[GGA-PBEsol] KNiPS4 [P4_2/mnm], +1% equibiaxial strain in (001): E(ε) − E(0) = 0.825 meV atom⁻¹, mean biaxial stress (tension positive) = 0.580 GPa
[r²SCAN] δ-MoN [P63mc], -1% uniaxial strain along [1-100]: volume = 10.0 A^3/atom; vs expt.: unstrained MoN (P63mc): volume = 10.01 Å³/atom (diffraction)
[GGA-PBEsol] Fe4Co [R-3m], -2.4% equibiaxial strain in (0001) (remark: doubtful): volume = 9.5 A^3/atom
[GGA-PBEsol] rock-salt CsCl [Fm-3m]: low-frequency dielectric constant = 6.1; vs expt.: CsCl (Pm-3m): static permittivity = 7.2